First-principles data

Compound, Space group, System, Functional, Remark, Result, expt.
Bi₂IO₄Pr, P4/mmm, uniaxially strained by +1% along [100], PBEsol, -, volume 18.6 Å³/atom, unstrained Bi2IO4Pr (P4/mmm): volume 18.94 Å³/atom (diffraction)
CTaZr, P3m1, -, PET-OMat-S (machine-learned potential), without LO-TO splitting, top optical phonon 603 cm-1, -
ordered Hf₀.₃₇₅Ti₀.₆₂₅N, Pmmm, -, PET-OMAD-S (machine-learned potential), -, bulk modulus 260 GPa, -
Cd₃SSe₃Zn, Cm, "(001)-plane biaxial strain: +3%, cell clamped out of plane", PBEsol, -, mean distance to the nearest neighbour 2.559 Å; shortest distance from Zn to its first shell of neighbours 2.496 Å; longest distance from Zn to its first shell of neighbours 2.517 Å, -
cubic FeO₃Sr, -, ferromagnetic (110) planes stacked antiferromagnetically, PW91, doubtful: it includes the strain energy of another functional's geometry, energy relative to the ferromagnetic start 156.5 meV per Fe atom, -
Fe₅Ni₂Pd₂Pt, P4mm, -, PBEsol, -, energy of formation -0.04 eV/atom, -
ordered BiBr₁.₅I₁.₅, -, "isolated sheet, uniaxial ΔL/L_0 = +1.2% along the in-plane direction orthogonal to a shortest lattice vector", r2SCAN, doubtful, electron affinity 4.04 eV, -
ordered Hf₀.₂₅Zr₀.₇₅O₂, P4̄2m, -, r²SCAN+D3(BJ), -, static permittivity 56.1, -
CsCl-type CuTi, -, -, LDA, -, density of states within about 0.2 eV of the Fermi level 1.456 states/eV per atom; mean Fermi velocity 2.261 10⁵ m/s; spin polarisation near the Fermi level 1.76 %; largest spin moment on one atom 0.363 μB, -
Co₄Mn₃, R3̄m, (0001) in-plane biaxial strain of -3%, PET-OMat-S (machine-learned potential), -, "energy relative to the unstrained cell 40.87 meV/atom; mean in-plane stress, positive in tension -23.93 GPa", -
Nb₂Se₇TeW₂, Pm, (001) in-plane biaxial strain of -3%, PBE, -, calculated band gap 0.00 eV, -
fluorite O₂Ti, -, -, LDA, -, bulk modulus 289 GPa, "O2Ti (tetragonal): bulk modulus 210 GPa (single crystal, adiabatic, ultrasonic)"
CuPt-ordered In₀.₅Ga₀.₅P, -, (101̄0) in-plane biaxial strain of -3.6%, GW (G0W0@PBE), -, calculated smallest direct gap 1.168 eV, "unstrained In0.5Ga0.5P (CuPt-ordered, R3m): band gap 1.8 eV (298 K, spontaneously ordered sample, approximate value)"
Nd₂O₆TiZn, P4/mmm, -, revTPSS, doubtful: it includes the strain energy of another functional's geometry, energy of formation -2.80 eV/atom, -
CHf, P6₃mc, -, GW (G0W0@PBE), -, calculated smallest direct gap 1.152 eV, -
CuPt-ordered GaP₀.₅As₀.₅, -, uniaxially strained by +1.6% along [0001], PBE, without LO-TO splitting, top optical phonon 327 cm-1, -
delta-TaN, Fm-3m, -, PBEsol, -, volume 10.5 Å³/atom, TaN (P6/mmm): volume 11.31 Å³/atom (diffraction)
In2GaSe3, -, "sheet, +1% uniaxial strain along a shortest lattice vector, other dimensions held", HSE06@PBE, -, calculated band gap 2.31 eV, -
BiSb5Te9, -, "sheet, -2% uniaxial strain in its plane, at right angles to a shortest lattice vector", PET-OMat-S+D3(BJ) (machine-learned potential), -, "energy relative to the unstrained cell 1.774 meV/atom; uniaxial stress, positive in tension -0.888 N/m", -
YLuAl2O6, P-3m1, -, MACE-MPA-0+D3(BJ) (machine-learned potential), without LO-TO splitting, top optical phonon 839 cm-1, -
Au₃Si, Fm3̄m, -, r2SCAN, -, density of states within about 0.2 eV of the Fermi level 0.175 states/eV per atom; mean Fermi velocity 12.10 10⁵ m/s, -
Cd2Zn3S4Se, R3m, -3.6% biaxial strain in the (0001) plane, PBEsol, -, "hole mass (harmonic mean over directions) 0.294 m_e; energy relative to the unstrained cell 22.54 meV/atom; mean in-plane stress, positive in tension -4.549 GPa", -
AlBiO₆Sc₂, R3, -, r2SCAN, -, bulk modulus 174 GPa, -
ordered W₀.₅Mo₀.₅N, Pmm2, -, MACE-MPA-0 (machine-learned potential), -, energy of formation -0.33 eV/atom, -